SnCd₃Te₄ in P4/mmm; PET-OMAD-S (machine-learned potential); second-order elastic constant C44 15.34 GPa; Voigt-Reuss-Hill Poisson ratio ν_VRH 0.303; polycrystalline longitudinal sound velocity 3.305 km/s; polycrystalline shear wave velocity 1.758 km/s; Debye temperature from elastic constants 193.0 K
Ge3SnZr2O9 in Cmmm, at 12 GPa; r²SCAN+rVV10; electron band mass 0.39 m_0
Pd₄PtFe₃ in P4/mmm; EAM (force field); second-order elastic constant C44 90.80 GPa; Voigt-Reuss-Hill Poisson ratio ν_VRH 0.352; polycrystalline longitudinal sound velocity 4.712 km/s; polycrystalline shear wave velocity 2.253 km/s; Debye temperature from elastic constants 316.3 K
GeBi2Te4, sheet, +0.5% uniaxial strain in its plane, at right angles to a shortest lattice vector; revPBE (remark: doubtful); E_vac − E_CBM 4.28 eV
NbLiO₂S in Cc; DFT (PBE) (remark: doubtful); harmonic average of the effective mass of holes over crystal directions 0.762 m_0
t-ZrO₂, +2.25% shear deformation between [110] and [001]; GW (G0W0 from LDA); calculated Eg (direct) 5.895 eV [observed: ZrO2 (tetragonal, P42/nmc): smallest direct gap = 5.87 eV (film, nanostructure, 5 nm layers in Al2O3 nanolaminate, Al2O3 absorption subtracted, optical transmission and reflection)]
Pt₂Sn₂S₇Se in P3m1, under biaxial strain of -2.25% in the (0001) plane; DFT (LDA); harmonic average of the effective mass of holes over crystal directions 0.530 m_0
Pt₃CoSi₈ in Cmmm; DFT (r2SCAN); N(E) within ~0.4 eV of EF 0.165 states/eV per atom
Ga₃In₂As₂Sb₃ in Cm; DFT (PBEsol); formation enthalpy -0.13 eV atom⁻¹
TaSiCSn in Pmm2, under biaxial strain of -1.6% in the (001) plane; DFT (PBEsol) (remark: doubtful); ΔE vs. the undeformed cell 6.213 meV/atom
Bi2InSb3Te9, sheet; r²SCAN+rVV10 (remark: doubtful: it includes the strain energy of another functional's geometry); formation enthalpy -0.15 eV atom⁻¹
rhombohedral TaBiBa₂O₆, under biaxial strain of +0.8% in the (101̄0) plane; DFT (PBE) (remark: doubtful: the cells may differ in a second way, such as a distortion that only some of them made, so their differences needn't come from the stated change); ΔE vs. the undeformed cell 0.146 meV/atom; ⟨σ∥⟩ (tension positive) 0.772 GPa
VInCd₂O₆ in C2/m, uniaxial strain ∥ [001]: +2%; MACE-MPA-0 (machine-learned potential); volume per atom 12.2 Å³/atom
wurtzite AlN in P63mc; AM05; G_VRH 119.7 GPa; VRH Young's modulus 299.7 GPa; second-order elastic constant C11 380.2 GPa; second-order elastic constant C12 136.5 GPa; second-order elastic constant C13 107.2 GPa [observed: shear modulus = 130.8 GPa, Young's modulus = 310 GPa (hexagonal), C11 = 410 GPa (wurtzite, 300 K), C12 = 140 GPa (wurtzite, 300 K), C13 = 100 GPa (wurtzite, 300 K)]
NbCo in Pm-3m; DFT (r2SCAN); N(E) within ~0.2 eV of EF 0.395 states/eV per atom; average vF 5.343 10⁵ m/s; spin polarisation in the vicinity of the Fermi level 28.22 %; largest atomic spin magnetic moment 1.700 Bohr magnetons
ZnMgSeTe in Pmm2; PBEsol+U (remark: without LO-TO splitting); highest optical phonon frequency at Γ 285 cm⁻¹
Fe₃SO₆ in R3, pressure: 10 GPa; HSEsol; calculated band gap 0.00 eV
PbHfSr₂O₆ in P4/mmm; TPSS (remark: doubtful: it includes the strain energy of another functional's geometry); formation enthalpy -2.55 eV atom⁻¹
MoWN₂ in Pmm2, +4.5% shear deformation between [001] and [100]; DFT (LDA); N(E) within ~0.2 eV of EF 0.520 states/eV per atom
AlBN2 in R3m; DFT (LDA); Debye temperature from elastic constants 1092 K
Co₂Pt₂GeSi₃ in Pm; r²SCAN+rVV10; N(E) within ~0.2 eV of EF 0.199 states/eV per atom
Al₄SnCdO₈ in F4̄3m; DFT (PBE); calculated Eg (direct) 1.657 eV
GaLiI₄, 2D form; MS2; E_vac − E_CBM 5.06 eV
YSc₇N₈ in C2/m; DFT (r2SCAN); calculated band gap 0.38 eV
MoPBr in P6̄m2; optB88-vdW; volume per atom 19.2 Å³/atom
Li2TiWO6 in R3; DFT (PBE); length of lattice vector a 5.111 Å; unit-cell edge length c 13.71 Å; calculated density 5.486 g/cc; ⟨dNN⟩ 1.891 Å
Ga₂TeSe in P6₃mc, under biaxial strain of -3% in the (0001) plane; r²SCAN+rVV10; ΔE vs. the undeformed cell 17.82 meV/atom; ⟨σ∥⟩ (tension positive) -3.660 GPa
Ta₂ZrC₃ in P3̄m1; r²SCAN+SOC; N(E) within ~0.2 eV of EF 0.274 states/eV per atom
rhombohedral perovskite CsGeI₃; DFT (LDA) (remark: doubtful); volume per atom 37.8 Å³/atom [observed: volume = 42.79 Å³/atom (293 K, diffraction)]
Co₆ZrHfB in P4mm; SevenNet-0 (machine-learned potential) (remark: doubtful: it relaxed to a cell whose proportions differ from the given one's by over 8%); volume per atom 12.2 Å³/atom
Sn2GeSiO8 in Pm; HSE06@PBE; calculated Eg (direct) 3.344 eV
cubic perovskite MoBaO₃ in Pm3̄m, pressure: 4 GPa; PET-MAD-S 1.6 (machine-learned potential); volume per atom 12.9 Å³/atom